{"compound": "CaRe2PAs", "space_group": "P3m1", "system": "at 4 gigapascals", "method": "PET-OMat-S (machine-learned potential)", "mean atomic volume [Å3/atom]": 18.5}
{"compound": "Nb5MoC3N3", "space_group": "P3m1", "method": "SevenNet-l3i5 (machine-learned potential)", "lowest zone-centre optic mode frequency (negative when imaginary) [cm-1]": 65.81}
{"compound": "CdHg2Zn3Se6", "space_group": "Cm", "method": "PBEsol", "ρ [g/cc]": 6.436, "avg. NN distance r_NN [Å]": 2.508, "a [Å]": 21.74, "b-axis lattice constant [Å]": 4.136, "lattice parameter c [Å]": 6.793, "lattice angle β of the conventional cell [degrees]": 90.05}
{"compound": "ordered Sc0.5Al0.5N", "space_group": "P4/mmm", "system": "+1.6% (100) biaxial strain, out-of-plane dimension fixed", "method": "HSE06", "calculated minimum direct energy gap [eV]": 1.817}
{"compound": "ordered W0.5Mo0.5S2", "system": "ultrathin sheet, +1.5% in-plane biaxial strain", "method": "RPBE", "electron affinity [eV]": 4.18}
{"compound": "Ba2CoMoO6", "space_group": "Fm-3m", "method": "MACE-MPA-0 (machine-learned potential)", "mean atomic volume [Å3/atom]": 14.0, "experiment": "volume 13.22 Å³/atom (diffraction)"}
{"compound": "ordered SnSe0.5S0.5", "system": "ultrathin sheet", "method": "rev-vdW-DF2", "calculated E_gap [eV]": 1.04}
{"compound": "Mg3Zn3Al4N8", "space_group": "C2", "system": "[010] axis strained uniaxially by -3%", "method": "PBEsol", "remark": "doubtful", "reciprocal of the direction-averaged inverse hole effective mass [mₑ]": 1.150}